First-principles data

| compound | symmetry | system | functional | remark | result | experiment |
|---|---|---|---|---|---|---|
| cubic CaTiO3 | - | pressure: 8 GPa | DFT (PBEsol) | - | average volume per atom 10.9 A^3/atom | CaTiO3 (Pnma) at ambient pressure: volume 11.17 Å³/atom (diffraction) |
| Zr2TiSnS8 | C2/m | +0.8% biaxial strain in the (100) plane | DFT (PBE) | - | strain energy 0.588 meV per atom; average in-plane stress (tensile positive) 0.488 GPa | - |
| Cd6TeS2Se3 | Cm | - | PET-OMAD-S (machine-learned potential) | - | average volume per atom 26.1 A^3/atom | - |
| Pb2FeNbO6 | P4/mmm | - | DFT (PBEsol) | not the ground state; doubtful: it includes the strain energy of another functional's geometry | formation energy per atom -1.82 eV/atom | - |